DFT results

1. Ba4GeTe2 (Pbam, no. 55): HSE calculated minimum direct band gap 0.76 eV, calculated Eg (with SOC) 0.65 eV
2. AgCd3O12P3Pd (C2/c, no. 15): r²SCAN+rVV10 calculated minimum direct band gap 1.51 eV
3. AgCuSiS3 (Cc): HSE calculated minimum direct band gap 2.79 eV, calculated Eg (with SOC) 2.52 eV, theoretical density 4.17 g/cm^3, E_hull (compound itself excluded from the hull) 9 meV atom⁻¹
4. AgVF6 (Ia-3): HSE calculated minimum direct band gap 2.44 eV
5. Cu2MgO4Zr (P2/m, no. 10): HSE calculated minimum direct band gap 3.15 eV
6. CsN4O2Pa3 (P-3m1, no. 164): HSE calculated minimum direct band gap 2.19 eV
7. Tl3VO4 (P63): HSE calculated minimum direct band gap 3.85 eV, calculated Eg (with SOC) 3.29 eV
8. BrFMg4N2OSe5Y4 (P-1, no. 2): HSE calculated minimum direct band gap 3.61 eV
9. CaN2Si (Pbca, no. 61): HSE calculated minimum direct band gap 4.87 eV; vs experiment: optical gap 4.16 eV (orthorhombic, approximate value, diffuse reflection spectrum)
10. Al3F11H4Rb6 (Pmmm, no. 47): HSE calculated minimum direct band gap 5.02 eV, calculated Eg (with SOC) 5.02 eV
11. F2HIn (Pnma, no. 62): HSE calculated minimum direct band gap 3.16 eV
12. wittichenite (BiCu3S3): HSE calculated minimum direct band gap 1.59 eV; vs experiment: BiCu3S3 (P212121): smallest direct gap 1.18 eV (film, 80 K, optical absorption onset)
13. BiHgO2Cl (P21/m): HSE calculated minimum direct band gap 3.27 eV
14. Br2CaSb2 (R-3m, no. 166): HSE calculated minimum direct band gap 2.08 eV, calculated Eg (with SOC) 1.72 eV
15. InLaN2 (Pnma, no. 62): HSE calculated minimum direct band gap 1.65 eV
16. Hf2TeS3 (C2/m): HSE calculated minimum direct band gap 0.65 eV, calculated Eg (with SOC) 0.47 eV